Task: estimate the r²SCAN+U result for TlCrCl3 in P3121.
Answer: ΔH_f -1.3 eV per atom

Task: estimate the DFT (PBE) result for Cs3LiPb4 in Cmcm.
Answer: ΔH_f -0.2 eV per atom

Q: What does r²SCAN+D4 give for LiAgTe₂F₁₀ in P2/c, No. 13?
A: The ΔH_f is -2.3 eV per atom.

Q: What does r2SCAN meta-GGA give for NpSe₂ in Cmcm, No. 63?
A: The ΔH_f is -1.7 eV per atom.

Q: What does r2SCAN meta-GGA give for HfTaIr₆ in P4/mmm, No. 123?
A: The ΔH_f is -0.8 eV per atom.

Task: estimate the r2SCAN meta-GGA result for MgZrRu₆B in F4̄3m, No. 216.
Answer: ΔH_f -0.1 eV per atom

Task: estimate the r2SCAN meta-GGA result for YOCl in R3̄m, No. 166.
Answer: ΔH_f -3.4 eV per atom
As measured, YOCl (P4/nmm) has a formation enthalpy of -1020 kJ/mol (powder, 298 K, oxide melt drop solution calorimetry).

Q: What does r2SCAN meta-GGA give for AlB2-type ThAl₂?
A: The ΔH_f is -0.5 eV per atom.
In the lab, ThAl2 (P6/mmm) shows a formation enthalpy of -140 kJ/mol (298 K, direct synthesis calorimetry).

Q: What does DFT (PBE) give for B1 NpAs?
A: The ΔH_f is -0.7 eV per atom.

Q: What does r2SCAN meta-GGA give for Sr2CrVN5 in Cc?
A: The ΔH_f is -1.0 eV per atom.

Task: estimate the r2SCAN meta-GGA result for LuOF in I41md.
Answer: ΔH_f -3.9 eV per atom

Q: What does r2SCAN meta-GGA give for Fe3Rh4Sb in P4/mmm?
A: The ΔH_f is -0.2 eV per atom.

Q: What does r2SCAN meta-GGA give for Ba₂TaO₃(BO₃) in P1̄, No. 2?
A: The ΔH_f is -3.1 eV per atom.

Task: estimate the r2SCAN meta-GGA result for cubic HfO2 in Fm-3m.
Answer: ΔH_f -3.7 eV per atom
As measured, HfO2 (phase not stated) has a formation enthalpy of -271.5 kcal/mol (298 K).

Task: estimate the r²SCAN+rVV10 result for Ba₃CeSe₇ in Imm2, No. 44.
Answer: ΔH_f -1.9 eV per atom

Q: What does r2SCAN meta-GGA give for YIrGa in P6̄2m, No. 189?
A: The ΔH_f is -0.9 eV per atom.

Q: What does DFT (PBE) give for NiB in Pnma, No. 62?
A: The ΔH_f is -0.2 eV per atom.
When NiB (Cmcm) is measured, the formation enthalpy is -46 kJ/mol, or -0.2384 eV/atom (quoted from thermochemical reference data).

Task: estimate the r2SCAN meta-GGA result for CaLaBi in I4/mmm, No. 139.
Answer: ΔH_f -0.9 eV per atom

Task: estimate the r²SCAN+rVV10 result for RbBi₂CuSe₃S in Cmcm, No. 63.
Answer: ΔH_f -0.6 eV per atom

Task: estimate the r²SCAN+U result for CoCr₂O₇ in R3̄c, No. 167.
Answer: ΔH_f -1.6 eV per atom

Q: What does r2SCAN meta-GGA give for SnNbSe₂ in P6̄m2, No. 187?
A: The ΔH_f is -0.8 eV per atom.

Task: estimate the DFT (PBE) result for MgIn₃ in R3̄m, No. 166.
Answer: ΔH_f 0.0 eV per atom

Q: What does r²SCAN+rVV10 give for RbBi₂F₇ in P1, No. 1?
A: The ΔH_f is -2.7 eV per atom.

Task: estimate the r2SCAN meta-GGA result for Ti₄MoAl₄ in I4/mmm, No. 139.
Answer: ΔH_f -0.3 eV per atom